Simulation summary

ScGeSbTe₄ in I-4m2, tetragonal by PBE => lattice constant a 6.033 Å, lattice constant c 11.92 Å, density 5.739 g/cm³, mean distance to the nearest neighbour 2.968 Å, shortest distance from Sc to its first shell of neighbours 2.904 Å, longest distance from Sc to its first shell of neighbours 3.017 Å
ZrTe₂ in P-3m1, trigonal by PBE+D3(BJ) => lattice constant a 3.864 Å, lattice constant c 6.512 Å, density 6.832 g/cm³, mean distance to the nearest neighbour 2.881 Å, shortest distance from Te to its first shell of neighbours 2.881 Å, longest distance from Te to its first shell of neighbours 2.881 Å [observed: a = 3.95 Å (CdI2 type), density = 6.38 g/cm³]
ordered Sn₀.₇₅Ge₀.₂₅O₂ in Cmmm, orthorhombic, uniaxially strained by +2% along [010] by PBEsol => lattice constant a 6.632 Å, lattice constant b 6.772 Å, lattice constant c 6.236 Å, density 6.602 g/cm³, mean distance to the nearest neighbour 1.979 Å, shortest distance from Sn to its first shell of neighbours 2.040 Å
beta-SnF₂ by rev-vdW-DF2 => lattice constant a 4.674 Å, lattice constant b 5.381 Å, lattice constant c 8.240 Å, density 5.022 g/cm³, mean distance to the nearest neighbour 2.147 Å, shortest distance from Sn to its first shell of neighbours 2.141 Å [observed: a = 4.989, b = 5.139, c = 8.478 Å (powder, diffraction, on the paper's own axes); SnF2 (monoclinic, C2/c): density = 4.8749 g/cm³ (single crystal, 293 K, buoyancy)]